Computed values

formula & symmetry & system & experimental value & functional & mean electron effective mass [m_e] \\
\hline
cubic strontium titanate & Pm-3m, #221 & - & electron mass = 1.8 mₑ (roughly, a density-of-states mass, at light doping, below 9 K, from the electronic specific heat, on Nb-doped single crystals) & GGA-PBEsol & 0.54 \\
ordered In0.5Ga0.25Al0.25As & Pmm2, #25 & - & - & GLLB-SC & 0.06 \\
Al2AsPS4Se4 & P2, #3 & m/n superlattice, m = 1, n = 1 & - & PBE+rVV10L & 0.66 \\
H2Cd2O2BrCl & P3m1 & 2 + 2 superlattice & - & GGA-PBEsol & 0.27 \\
LaYLuAlO6 & R3, #146 & m/n superlattice, m = 1, n = 1 & - & GGA-PBEsol & 0.54 \\
ordered GaP0.75As0.25 & Amm2, #38 & - & - & GGA-PBE & 0.09 \\
tetragonal perovskite barium titanate & - & - & electron mass = 6.5 m_e & GGA-PBEsol & 0.63 \\